DFT results

compound & space group & system & theory & remark & result & observed \\
\hline
Co3NiFe8 & Pm-3m, cubic & - & SCAN & - & DOS near EF (about ±0.4 eV) 0.669 states/eV per atom; DOS spin polarization near EF -57.84 %; maximum site-projected spin moment 2.941 μB & - \\
W2CoAl5 & P4/mmm, tetragonal & - & DFT-PBE & - & net magnetic moment μ 0.2 μ_B/atom & - \\
Mg2ZnO3 & C2/m, monoclinic & (010) in-plane biaxial strain of -2% & DFT-PBEsol & - & cell volume per atom 9 A^3/atom & - \\
C49-TiSi2 & - & (010) in-plane biaxial strain of +1.5% & AM05 & - & DOS near EF (about ±0.2 eV) 0.281 states/eV per atom & - \\
In3AlN4 & Pm, monoclinic & (001) in-plane biaxial strain of -3% & LAK & - & calculated minimum direct energy gap 1.084 eV & - \\
hcp Li & P63/mmc & +1.2% biaxial strain in the (11-20) plane & DFT-PBEsol & - & cell volume per atom 21 A^3/atom & unstrained Li (P63/mmc): volume = 21.34 Å³/atom (78 K, diffraction) \\
CaF2 & P4_2/mnm, tetragonal & - & DFT (LDA) & without LO-TO splitting & highest phonon wavenumber at q = 0 (without LO–TO splitting) 454 cm^-1 & CaF2 (fluorite, Fm-3m): highest zone-centre phonon = 323 cm⁻¹ (single crystal, 300 K, Raman spectroscopy) \\
YSc6N7 & C2/m, monoclinic & (010) in-plane biaxial strain of -1% & DFT-PBE & - & calculated bandgap energy 0.0 eV & - \\
hexagonal MoTe2 & - & - & r²SCAN+rVV10 & doubtful: it includes the strain energy of another functional's geometry & formation energy from the elements -0.3 eV atom⁻¹ & MoTe2 (P21/m): formation enthalpy = -84 kJ/mol (powder, 298.15 K, quoted from O'Hare and Hope) \\
Sr3Ru2O7 & I4/mmm, tetragonal & -3.6% [001] uniaxial strain, lateral dimensions fixed & MACE-MPA-0 (machine-learned potential) & - & E(ε) − E(0) 12.78 meV/atom; uniaxial stress (tension positive) -8.858 GPa & - \\
Mg4SnN4 & P-43m & - & PET-OMAD-S (machine-learned potential) & - & lowest zone-center optical phonon frequency (negative if imaginary) 188.4 cm^-1 & - \\
SnSi3O8 & C2 & - & DFT-PBEsol & - & me* 0.75 m₀ & - \\
In2GaAl3P6 & Cm, monoclinic & +2% [010] uniaxial strain, lateral dimensions fixed & DFT-PBEsol & - & E(ε) − E(0) 3.684 meV/atom; uniaxial stress (tension positive) 2.706 GPa & - \\
KCu2TaSe4 & Ama2 & -1% biaxial strain in the (010) plane & DFT (r2SCAN) & - & a-axis length 7.669 Å; unit-cell edge length b 19.27 Å; cell length c 5.621 Å; ρ 5.300 g/cm3; average nearest-neighbour interatomic distance 2.551 Å; shortest K–neighbor distance in the first coordination shell 3.456 Å & KCu2TaSe4 (Ama2): a = 7.662, b = 18.829, c = 5.66 Å (diffraction, on the paper's own axes) \\
YSi2NbO8 & I-4, tetragonal & (001) in-plane biaxial strain of -3.6% & DFT-PBE & - & cell volume per atom 10 A^3/atom & - \\
GeBi4Te7 & P-3m1 & +3% biaxial strain in the (0001) plane & rev-vdW-DF2 & - & out-of-plane strain ε⊥ for the (0001) orientation -3.316 % & - \\
Ag4TiSe2S2 & P-421m & - & DFT-PBEsol & - & cell volume per atom 22 A^3/atom & - \\
IrCu & P-6m2, hexagonal & - & SevenNet-0 (machine-learned potential) & without LO-TO splitting & highest phonon wavenumber at q = 0 (without LO–TO splitting) 214 cm^-1 & - \\
WMoTe4 & P-6m2, hexagonal & - & GLLB-SC & - & me* 0.42 m₀ & - \\
MgCr2P4O14 & P-1, triclinic & - & PBE+U & - & formation energy from the elements -2.7 eV atom⁻¹ & - \\
NaCl-type LiH & - & +2% [111] uniaxial strain, lateral dimensions fixed & HSE06@PBE & - & calculated bandgap energy 4.0 eV & - \\
Y6ScGaN8 & C2/m, monoclinic & - & PET-OMat-S+D3(BJ) (machine-learned potential) & - & GH 102.9 GPa; E_Hill 255.8 GPa & - \\
Pt6GeSi2 & P-6, hexagonal & - & PET-OMat-S (machine-learned potential) & - & K0 193 GPa & - \\
K2ZrWO6 & P4/mmm, tetragonal & - & PET-MAD-S 1.6 (machine-learned potential) & - & elastic tensor component C44 78.16 GPa & - \\
KH3F4 & R-3c & +4.5% uniaxial strain along [1-100] & PBE+D4 & - & me* 0.61 m₀ & - \\
AgCuCl2 & P3m1, trigonal & (0001) in-plane biaxial strain of +1.2% & DFT-PBE & - & cell volume per atom 23 A^3/atom & - \\
BaEuHf2O6 & P4/mmm & - & PET-OMat-S (machine-learned potential) & without LO-TO splitting & highest phonon wavenumber at q = 0 (without LO–TO splitting) 787 cm^-1 & - \\
WMoS3Se & - & ultrathin sheet & DFT-PBEsol & - & a-axis length 3.177 Å; unit-cell edge length b 5.495 Å; average nearest-neighbour interatomic distance 2.412 Å; thickness t measured between outermost atomic centres 3.278 Å & - \\
InAlO3 & R32, rhombohedral & (10-10) in-plane biaxial strain of +2% & HSE06@PBE & - & calculated bandgap energy 4.0 eV & - \\
Cr6Cu2CN & Fm-3m, cubic & (111) in-plane biaxial strain of +3.6% & DFT (r2SCAN) & - & cell volume per atom 11 A^3/atom & - \\
TiVO4 & I-4m2, tetragonal & (110) in-plane biaxial strain of +1.2% & PET-OMat-S (machine-learned potential) & - & cell volume per atom 12 A^3/atom & - \\
Al6AsSb5 & Cm, monoclinic & - & PBE+D3 & - & formation energy from the elements -0.2 eV atom⁻¹ & - \\